First-principles data

In the lab, MgTe (F-43m) shows a band gap of 3.6 eV. According to PBEsol0, MgTe [F-43m] has a computed largest spacing between adjacent energy levels near the Fermi level of 3.964 eV and a computed energy separation between the highest filled and lowest empty states of 3.964 eV. According to HSE06, SrCaGeS4 [#43] has an energy of mixing ΔE_mix (reference states: Ca2GeS4 and Sr2GeS4, both in space group Fddd) of -0.227 meV/atom. According to vdW-DF, F_O (site 2 of 3) in Ba2Ir3O8 [#12] (substitution level 1/16) (remark: doubtful: it includes the strain energy of another functional's geometry) has a substitutional energy of -0.66 eV. Experiment gives bulk SnNb2O6 (C2/c) an optical gap of 2.33 eV (roughly, with about 2.45 eV in most powders from a flux, at an unstated temperature, by diffuse reflectance). At the HSE03 level, a (001) slab of foordite (tin niobate) (8.3 Å thick) shows a computed electronic band gap of 3.26 eV. According to N12, the (001) surface of Hf2CrN3 [Immm] (9.2 Å film) has a D(E) averaged from about 0.2 eV below to about 0.2 eV above EF of 0.470 states/eV per atom, a degree of spin polarisation around EF of -13.84 % and a largest local spin magnetic moment μ_spin of 2.378 μB. According to MACE-MPA-0 (machine-learned potential), the (010) surface of Ba3TcO6 [C2/m] (6.0 Å film) has a surface energy per unit area of 0.43 J m⁻². At the GFN1-xTB (tight binding) level, Nb3PS6 [#11] shows an average volume per atom of 16.4 A^3/atom. At the HSE06 level, Ca2AlTaO6 [#14] shows a minimum interatomic distance of 1.910 angstrom. According to vdW-DF-C09, an In3NP2(110) slab [#36] (11.5 Å thick) has an electron affinity χ of 4.43 eV. According to r²SCAN+rVV10, a β-strontium carbodiimide(11-20) slab (3.9 Å thick) has a computed direct band gap of 3.492 eV. At the AM05 level, V_Co⁰ in FeCo2S4 [#141] (calculated in a cell of 28 atoms) shows a D(E) averaged from about 0.4 eV below to about 0.4 eV above EF of 0.694 states/eV per atom. At the PBEsol level, Ag_Cu in Zr3PdCu2Al3 [#189] (substitution level 1/12) shows a D(E) averaged from about 0.4 eV below to about 0.4 eV above EF of 0.568 states/eV per atom. At the HSE06+SOC level, Ni substituting for Ga in wurtzite GaP [P63mc] (1 in 18) (remark: doubtful) shows a total spin moment per cell of 2.996 μB and a largest local spin magnetic moment μ_spin of 1.228 μB. At the PBEsol level, a PtHg(110) slab [#123] (16.8 Å thick) shows a computed electronic band gap of 0.00 eV. According to HSE06, a BaIrGa2(10-10) slab [#166] (12.3 Å thick) has a D(E) averaged from about 0.2 eV below to about 0.2 eV above EF of 0.419 states/eV per atom. At the HSEsol level, a Hf2Rh2In(101) slab [#127] (10.3 Å thick) (remark: doubtful: it includes the strain energy of another functional's geometry) shows a surface energy per unit area of 2.03 J m⁻².